With DD-r2SCANH, we obtain for CsScMnBr6 [P312] a maximum local spin moment of 4.625 μB.
With HLE16, we obtain for H4NiO2Br2 [C2/m] a maximum local spin moment of 1.393 μB.
Calculations on Pb2Nd2ZnW2O12 [R-3] with DFT-PBEsol yield a maximum local spin moment of 2.821 μB.
Calculations on cubic VF3Cl [Pm-3m] with DFT (LDA) yield a maximum local spin moment of 1.598 μB.
Calculations on triclinic C14H10Cl4FeO2S7 [P-1] with rev-vdW-DF2+U yield a maximum local spin moment of 4.044 μB.
With DFT (r2SCAN), we obtain for tetragonal Li2EuGeS4 [I-42m] (+1.5% biaxial strain in the (100) plane, other dimensions held) a maximum local spin moment of 6.554 μB.
With DFT-PBEsol, we obtain for hexagonal Ce5Zn3 [P63/mcm] (on the lattice of La5Zn3) a maximum local spin moment of 0.941 μB.
With DFT-PBEsol, we obtain for Cr2AgSe4 [Fd-3m] (spins tetrahedral) a maximum local spin moment of 2.687 μB, an energy relative to the ferromagnetically initialized state of 113.8 meV per Cr atom and an electronic DOS in a window of about ±0.4 eV centered on the Fermi energy of 0.559 states/eV per atom.
With DFT (r2SCAN), we obtain for tetragonal Ba3Tb2O5Cl2 [I4/mmm] (+2.4% biaxial strain in the (110) plane) a maximum local spin moment of 5.835 μB.
Calculations on monoclinic vanadium tetrafluoride (VF4) [P21/c] (spins ferromagnetic) with rev-vdW-DF2 yield a maximum local spin moment of 0.982 μB.
With LDA+U, we obtain for Pb3HfMn2O9 [P-3m1] a maximum local spin moment of 2.915 μB.
Calculations on tetragonal potassium hypochromate (K3CrO4) [I-42m] with LDA+U yield a maximum local spin moment of 1.030 μB.
With rev-vdW-DF2, we obtain for triclinic CrGe2F6 [P-1] a maximum local spin moment of 3.671 μB.
Calculations on orthorhombic ordered CrSeCl0.5I0.5 [Pmm2] (+1% biaxial strain in the (001) plane) with DFT (r2SCAN) yield a maximum local spin moment of 3.166 μB.
Calculations on triclinic CuTaVO6 [P1] with hybrid DFT (HSE06) (remark: not the ground state) yield a maximum local spin moment of 0.752 μB.
Calculations on orthorhombic Cu2MnHfS4 [Fmm2] with hybrid DFT (HSE06) yield a maximum local spin moment of 4.451 μB.
Calculations on KCuGaF6 [C2] with DFT (r2SCAN) yield a maximum local spin moment of 0.782 μB and a median photon energy of the optical transitions of 14.34 eV.
With LDA+U, we obtain for orthorhombic yttrium chromite (YCrO3) [Pnma] (remark: not the ground state) a maximum local spin moment of 2.792 μB. In experiments on YCrO3 (Pnma), the ordered moment is 2.96 μB (for Cr, 4.2 K).
Calculations on tetragonal potassium oxopentachloromolybdate(V) (K2MoOCl5) [I4mm] with optB88-vdW yield a maximum local spin moment of 0.811 μB.
Calculations on tetragonal Sr2CrTaO6 [P4/mbm] (spins alternating (100) planes) with WC yield a maximum local spin moment of 2.433 μB.
With vdW-DF-cx, we obtain for Ba2LaRuO6 [R-3] a maximum local spin moment of 1.877 μB. Measurements on Ba2LaRuO6 (P-1) find an ordered moment of 1.96 μB (powder, for Ru, neutron diffraction).
With hybrid DFT (HSE06), we obtain for monoclinic ordered FeGe2Se0.5Te2.5 [C2/m] a maximum local spin moment of 3.418 μB.
With MS1, we obtain for rhombohedral RbPrSe2 [R-3m] (+2.4% biaxial strain in the (10-10) plane) a maximum local spin moment of 1.935 μB.
With DFT (r2SCAN), we obtain for SrCo2O3 [Cmmm] (+2.25% shear strain between [001] and [010]) (remark: doubtful) a maximum local spin moment of 1.239 μB.